Simulation summary

formula & symmetry & case & measured & functional & calculated energy gap [eV] \\
\hline
palladium & Fm$\bar{3}$m & (001) slab, 5.8-Å-thick slab & bulk Pd (Fm-3m): band gap 0 eV (a metal, no gap) & LDA+SOC & 0.00 \\
RhMnP$_4$ & P2/m & (110) slab, 9.7-Å-thick slab & - & PBE+rVV10L & 0.00 \\
ordered Hf$_{0.5}$Ti$_{1.5}$SO$_3$ & C2/m & - & - & DFT-PBE & 0.29 \\
Cs$_2$FI & P4/mbm & (100) slab, 8.7-Å-thick slab & - & hybrid DFT (HSE06) & 3.26 \\
Ni$_2$Pt & - & thin film exposing the (001) face, parent-cubic {110} orientation, thickness of about 12 Å, with replacement of the outermost nickel by copper & - & DFT (r2SCAN) & 0.00 \\
Y2OTe2 & P-6m2 & - & - & HSE06@PBE & 1.23 \\
hafnia & Pca2$_1$ & - & HfO2 (phase not stated): band gap 5.8 eV (approximate value) & HSE06@PBE & 6.30 \\
ordered Ge$_{0.5}$Si$_{0.5}$O$_2$ & P2$_1$/c & (001) slab, 4.7-Å-thick slab & - & HSEsol & 5.99 \\
ordered Cd$_{0.6}$Hg$_{0.4}$S$_{0.6}$Se$_{0.4}$ & R3m & (11$\bar{2}$0) slab, 4.3-Å-thick slab & - & DFT-PBE & 1.60 \\
IrRu$_2$ & - & thin film exposing the (0001) face, parent-cubic {111} orientation, thickness of about 13 Å, with replacement of the outermost ruthenium by silver & - & RPBE & 0.00 \\
hexagonal lithium peroxide & P6$_3$/mmc & - & optical gap 3.0 eV (powder, 295 K, UV/Vis diffuse reflectance) & DFT-PBEsol & 2.11 \\
MoWNb & Fmm2 & (010) slab, 9.1-Å-thick slab & - & DFT-PBEsol & 0.00 \\